Computed values

## CeNi$_{2}$Ge$_{2}$ (I4/mmm), $\mathrm{Co_{Ni}}$ defect, 25% Co doping
GGA-PBEsol results
density of states within about 0.4 eV of the Fermi energy: 1.975 states/eV per atom
spin polarisation near the Fermi level: 13.30 %
total spin magnetic moment of the cell: 1.898 μB
maximum spin magnetic moment on a single atom: 0.925 μB

## Ti2CSb (P63/mmc), (10-10) surface, 11.1 Å film
r²SCAN results
density of states within about 0.2 eV of the Fermi energy: 0.782 states/eV per atom

## Sc$_{5}$Ge$_{3}$ (P6$_{3}$/mcm), $\mathrm{Ta_{Ge}}$ defect, sublattice concentration 1/12
r2SCAN+D3(BJ) results
substitution energy E$_{sub}$: 4.28 eV

## V$_{3}$Ru$_{2}$Fe$_{2}$, (0001) thin film, about 12 Å thick, orientation given in the ordered crystal's axes, with nickel in place of the outermost iron
r²SCAN results
maximum spin magnetic moment on a single atom: 2.689 μB

## ordered In$_{0.125}$Ga$_{0.875}$P$_{0.75}$Sb$_{0.25}$ (Pm), $\mathrm{Ge_{Sb}}$ defect (next to 3 Ga and 1 In), sublattice concentration 1/4
r²SCAN results
lattice constant a: 8.017 Å
lattice parameter b: 3.924 Å
unit-cell parameter c: 12.11 Å
average distance from the impurity site to the 4 nearest atoms: 2.457 Å
relative change in volume per atom: -1.626 %

## MgSc$_{2}$Au$_{4}$In (R$\bar{3}$m)
GGA-PBEsol results
lowest zone-centre optic mode frequency (negative when imaginary): 54.42 cm-1

## RbAuS2 (P4/mbm), (101) surface, 14.5 Å film
GGA-PBEsol results
surface energy σ: 0.66 J m-2

## orthorhombic LaGaO3 (Pnma), Sc substituting for La, 1 in 8
GGA-PBEsol results
substitution energy E$_{sub}$: 1.17 eV

## Mg$_{2}$Zn$_{3}$Al (R$\bar{3}$m), neutral $\mathrm{Al_{Zn}}$ defect, 24 atoms per supercell
mTASK results
density of states within about 0.4 eV of the Fermi energy: 0.278 states/eV per atom

## Co2AuCu3Sn6 (P312)
r²SCAN results
formation energy: 0.03 eV atom⁻¹

## MgCo (Fd$\bar{3}$m), neutral $\mathrm{Co_{Mg}}$ defect, 24-atom supercell, Co-rich conditions
PET-OMat-S (machine-learned potential) results
ΔE$_{f}$: 0.64 eV

## Ti6Pb2O (P-3m1), (10-10) surface, 10.3 Å film
PBEsol+DMFT results
largest persistent d-electron local moment in the paramagnet: 0.514 μB
largest instantaneous d-shell magnetic moment: 1.709 μB
ratio of the quasiparticle effective mass to the band mass: 1.462

## NiCuAl$_{2}$ (Fm$\bar{3}$m)
r²SCAN results
theoretical E$_{g}$: 0.00 eV

## LaCu$_{2}$O$_{4}$ (I4$_{1}$/a), neutral $\mathrm{He_{i}}$ defect, 28 atoms per supercell
PBEsol+DMFT results
remark: doubtful: the cells may differ in a second way, such as a distortion that only some of them made, so their differences needn't come from the stated change
largest persistent d-electron local moment in the paramagnet: 0.622 μB

## MgNi$_{3}$ (P$\bar{4}$m2), neutral $\mathrm{V_{Ni}}$ defect (16-fold site), 24 atoms per supercell
r2SCAN+rVV10 results
density of states within about 0.4 eV of the Fermi energy: 0.976 states/eV per atom

## SrLaIn (P63/mmc), (10-10) surface, 9.7 Å film
GGA-PBEsol results
surface energy σ: 1.06 J m-2

## indium metal (P4$_{1}$32)
WC results
theoretical E$_{g}$: 0.00 eV
measured: In (I4/mmm): band gap 0 eV (a metal, no gap)

## (11$\bar{2}$0)-oriented ordered CsYS$_{1.5}$Te$_{0.5}$ surface (P3m1), 6.2 Å thick
HSE06 results
surface energy σ: 0.50 J m-2

## Mn5PtNi6 (Pmmm), neutral O interstitial, 24-atom cell
HSE06 results
total spin magnetic moment of the cell: 48.13 μB

## Nb$_{3}$B$_{2}$ (P4/mbm), $\mathrm{Ti_{Nb}}$ defect (6-fold site), sublattice concentration 1/18
PET-MAD-S 1.6 (machine-learned potential) results
substitution energy E$_{sub}$: -0.02 eV

## Ti$_{3}$ZnN (Cmcm), $\mathrm{Cu_{Zn}}$ defect, 25% Cu doping
r2SCAN-L results
density of states within about 0.4 eV of the Fermi energy: 0.722 states/eV per atom

## LiSr$_{2}$AgO$_{4}$ (P4/mmm)
r²SCAN results
lattice constant a: 5.711 Å
unit-cell parameter c: 3.395 Å

## ordered W$_{0.5}$Mo$_{0.5}$SSe (Pmn2$_{1}$), $\mathrm{Cr_{W}}$ defect, sublattice concentration 1/4
DD-r2SCANH results
theoretical width of the largest electronic gap close to E$_{F}$: 1.218 eV
theoretical HOMO-LUMO energy gap ΔE$_{HL}$: 1.218 eV
measured: W0.5Mo0.5SSe (alloy, P63/mmc): optical gap 1.74 eV (nanostructure, UV-Vis absorbance)

## NbVO$_{5}$ (Pnma), $\mathrm{Mg_{V}}$ defect, sublattice concentration 1/4
LDA results
remark: doubtful: it includes the strain energy of another functional's geometry
substitution energy E$_{sub}$: 7.53 eV

## AgSnBi (F-43m), Ca substituting for Ag, 1 in 8
r²SCAN results
lattice constant a: 6.985 Å
average distance from the impurity site to the 8 nearest atoms: 3.192 Å
relative change in volume per atom: 3.532 %

## FeNi6Ga (P4/mmm)
GGA-PBEsol results
density of states within about 0.4 eV of the Fermi energy: 0.835 states/eV per atom
spin polarisation near the Fermi level: -30.05 %
maximum spin magnetic moment on a single atom: 2.794 μB

## UMn4P2 (P42/mnm), (001) surface, 7.1 Å film
LDA results
remark: doubtful
surface energy σ: 3.13 J m-2

## ordered CuIn$_{1.5}$Ga$_{0.5}$ (P$\bar{4}$m2), neutral $\mathrm{V_{In}}$ defect (site 2 of 3), 24-atom supercell, elemental reference states
HSE06 results
remark: doubtful: it includes the strain energy of another functional's geometry
ΔE$_{f}$: 1.10 eV

## K2SrSnCl6 (R3), neutral Sr-on-K antisite (site 1 of 2), 30-atom cell, from the pure elements
LDA results
remark: doubtful: it includes the strain energy of another functional's geometry
ΔE$_{f}$: -0.20 eV

## RhSbSe$_{4}$, $\mathrm{P_{Se}}$ defect (next to 1 Rh and 2 Sb) in a sheet, sublattice concentration 1/24
GGA-PBEsol results
remark: doubtful
total spin magnetic moment of the cell: 0.500 μB
maximum spin magnetic moment on a single atom: 0.098 μB

## ordered MoS$_{0.5}$Te$_{1.5}$ (C2/m), two-dimensional (2D) nanosheet, 4-layer-thick film
LDA results
valence band maximum below the vacuum level: 4.70 eV

## In$_{3}$GaAl$_{3}$As$_{7}$ (Imm2), neutral $\mathrm{V_{As}}$ defect (site 5 of 7), 28-atom supercell, elemental reference states
HSE06 results
remark: doubtful: it includes the strain energy of another functional's geometry
ΔE$_{f}$: 3.24 eV